When cubic Ti4CN3 in Pm-3m is calculated with r²SCAN, the average DOS within approximately ±0.4 eV of the Fermi level is 0.349 states/eV per atom. When cubic nickel hydride in Fm-3m is calculated with GGA-PBE, the average DOS within approximately ±0.4 eV of the Fermi level is 0.516 states/eV per atom. We ran GGA-PBE on rhombohedral Y2MgB6 in R-3m and found that its average DOS within approximately ±0.4 eV of the Fermi level is 0.315 states/eV per atom, its shear modulus (VRH average) is 130.1 GPa, its E_Hill is 305.7 GPa, its maximum phonon frequency at Γ (simulation cell) is 677.6 cm⁻¹, its mixing energy relative to YB2 and MgB2 in the P6/mmm structure is 33.46 meV/atom and its Poisson's ratio from the Hill-averaged bulk and shear moduli is 0.175. When trigonal Mg3LuSc2 in P-3m1 is calculated with rev-vdW-DF2 (remark: doubtful: the cell isn't fully relaxed), the average DOS within approximately ±0.4 eV of the Fermi level is 1.045 states/eV per atom and the mixing energy relative to MgLu and MgSc in the Pm-3m structure is 4.435 meV/atom. We ran DFT-LDA on B2 CoAl in Pm-3m and found that its average DOS within approximately ±0.4 eV of the Fermi level is 0.413 states/eV per atom, its unscreened plasma energy averaged over polarisation directions is 4.185 eV and its direction-averaged ρλ is 16.26 10⁻¹⁶ Ω m². We ran r²SCAN+rVV10 on platinum and found that its average DOS within approximately ±0.4 eV of the Fermi level is 1.452 states/eV per atom. We ran AM05 on tetragonal Sc2CuAu in P4/mmm and found that its average DOS within approximately ±0.4 eV of the Fermi level is 0.806 states/eV per atom. We ran GGA-PBE on pyrite-type nickel diarsenide and found that its average DOS within approximately ±0.4 eV of the Fermi level is 0.292 states/eV per atom. When cubic Zr4CN3 in Pm-3m is calculated with DFT-LDA, the average DOS within approximately ±0.4 eV of the Fermi level is 0.281 states/eV per atom and the mixing energy relative to ZrC and ZrN in the Fm-3m structure is -32.73 meV/atom. We ran DFT-LDA on PdSb2 in Pa-3 (on the lattice of AuSb2) and found that its average DOS within approximately ±0.4 eV of the Fermi level is 0.424 states/eV per atom. When NaMg2 in Cmcm is calculated with r²SCAN, the average DOS within approximately ±0.4 eV of the Fermi level is 0.422 states/eV per atom and the ΔE_mix vs. P63/mmc Na and P63/mmc Mg is 100.7 meV/atom. When LaPb3Te4 in Pm-3m is calculated with GGA-PBEsol (remark: doubtful), the average DOS within approximately ±0.4 eV of the Fermi level is 0.481 states/eV per atom and the mixing energy relative to LaTe and PbTe in the Fm-3m structure is 40.18 meV/atom. We ran GGA-PBEsol on cubic Rh4Al3Zn in Im-3m and found that its average DOS within approximately ±0.4 eV of the Fermi level is 0.190 states/eV per atom, its shear modulus (VRH average) is 112.9 GPa, its E_Hill is 287.5 GPa, its maximum phonon frequency at Γ (simulation cell) is 339.4 cm⁻¹, its mixing energy relative to RhZn and RhAl in the Pm-3m structure is -45.58 meV/atom and its Poisson's ratio from the Hill-averaged bulk and shear moduli is 0.274. We ran PBEsol+SOC on rock-salt tantalum carbide (remark: doubtful) and found that its average DOS within approximately ±0.4 eV of the Fermi level is 0.314 states/eV per atom. When Si2GeC in P-4m2 is calculated with GGA-PBEsol, the average DOS within approximately ±0.4 eV of the Fermi level is 0.191 states/eV per atom and the maximum phonon frequency at Γ (simulation cell) is 610.1 cm⁻¹. When cubic Si4GeC3 in P-43m is calculated with WC (remark: doubtful), the average DOS within approximately ±0.4 eV of the Fermi level is 0.116 states/eV per atom. When rhombohedral LaAg in R-3m is calculated with GGA-PBEsol, the average DOS within approximately ±0.4 eV of the Fermi level is 1.085 states/eV per atom. When cubic InW3 in Fm-3m is calculated with GGA-PBEsol, the average DOS within approximately ±0.4 eV of the Fermi level is 0.804 states/eV per atom, the shear modulus (VRH average) is 48.51 GPa, the E_Hill is 136.7 GPa, the maximum phonon frequency at Γ (simulation cell) is 202.7 cm⁻¹ and the Poisson's ratio from the Hill-averaged bulk and shear moduli is 0.409. We ran GGA-PBE on ZrNbC2 in P4/mmm (1 + 1 superlattice) and found that its average DOS within approximately ±0.4 eV of the Fermi level is 0.308 states/eV per atom. We ran GGA-PBE on δ-hafnium nitride and found that its average DOS within approximately ±0.4 eV of the Fermi level is 0.303 states/eV per atom, its unscreened plasma energy averaged over polarisation directions is 9.147 eV and its direction-averaged ρλ is 6.612 10⁻¹⁶ Ω m². Experimentally, HfN (Fm-3m) has a plasma energy of 8.01 eV (film, 295 K, Drude-Lorentz fit to published optical spectra). We ran GGA-PBE on niobium (remark: doubtful) and found that its average DOS within approximately ±0.4 eV of the Fermi level is 1.404 states/eV per atom. When α-gallium is calculated with GGA-PBE, the average DOS within approximately ±0.4 eV of the Fermi level is 0.248 states/eV per atom. We ran GGA-PBEsol on W in Im-3m and found that its average DOS within approximately ±0.4 eV of the Fermi level is 0.496 states/eV per atom, its shear modulus (VRH average) is 156.5 GPa, its E_Hill is 404.7 GPa, its C11 is 546.2 GPa, its C12 is 215.2 GPa and its C44 is 150.8 GPa. As measured, W (Im-3m) has a shear modulus of 150 GPa, a Young's modulus of 390 GPa (fibre, tensile), a C11 of 512.6 GPa (single crystal, 293 K, ultrasonic), a C12 of 198 GPa (bcc, single crystal, 298 K) and a C44 of 160 GPa (bcc). We ran GGA-PBE on tetragonal ScTiN2 in P4/mmm and found that its average DOS within approximately ±0.4 eV of the Fermi level is 0.289 states/eV per atom and its mixing energy relative to TiN and ScN in the Fm-3m structure is 20.66 meV/atom. We ran DFT-LDA on auricupride (AuCu3) and found that its average DOS within approximately ±0.4 eV of the Fermi level is 0.257 states/eV per atom. When titanium nitride is calculated with GGA-PBE, the average DOS within approximately ±0.4 eV of the Fermi level is 0.411 states/eV per atom. When Zn2SeO in P-4m2 is calculated with GGA-PBEsol (remark: doubtful), the average DOS within approximately ±0.4 eV of the Fermi level is 0.037 states/eV per atom. When cubic ordered Sn0.875Si0.125 in P-43m is calculated with GGA-PBEsol, the average DOS within approximately ±0.4 eV of the Fermi level is 0.087 states/eV per atom, the shear modulus (VRH average) is 24.24 GPa, the E_Hill is 61.76 GPa, the maximum phonon frequency at Γ (simulation cell) is 300.3 cm⁻¹, the ΔE_mix vs. Fd-3m Sn and Fd-3m Si is 56.44 meV/atom and the Poisson's ratio from the Hill-averaged bulk and shear moduli is 0.274. When cubic iron in Fm-3m is calculated with PW91 (remark: doubtful), the average DOS within approximately ±0.4 eV of the Fermi level is 1.630 states/eV per atom. When cubic BiH3 in Pm-3m is calculated with DFT-LDA, the average DOS within approximately ±0.4 eV of the Fermi level is 0.111 states/eV per atom. When AlB2-type scandium diboride in P6/mmm is calculated with GGA-PBE, the average DOS within approximately ±0.4 eV of the Fermi level is 0.303 states/eV per atom. When rock-salt ZrN in Fm-3m is calculated with DFT-LDA, the average DOS within approximately ±0.4 eV of the Fermi level is 0.320 states/eV per atom.